r²SCAN run on Ga7C (P-3m1) finished: heat of formation = 0.2 eV/atom
r2SCAN+rVV10 run on ordered ZnTe₀.₅S₀.₅ (P4̄m2) finished: heat of formation = -0.7 eV/atom
r²SCAN run on L21 Co₂MnSi finished: heat of formation = -0.5 eV/atom [measured: formation enthalpy = -169.6 kJ/mol (powder, 298 K, high-temperature direct synthesis calorimetry)]
r²SCAN run on BaHfAl (Pmmn) finished: heat of formation = -0.2 eV/atom
r²SCAN run on MnFeGe₂ (Cmmm) finished: heat of formation = -0.1 eV/atom
r²SCAN run on Sr₃LaWN₅ (P1̄) finished: heat of formation = -1.2 eV/atom
r²SCAN run on Al2S3 (I-42d) finished: heat of formation = -1.2 eV/atom [measured: Al2S3 (P61): formation enthalpy = -724 kJ/mol (single crystal, 298 K)]
r2SCAN+U run on NdCoO3 (R-3c), no spin finished: heat of formation = -2.5 eV/atom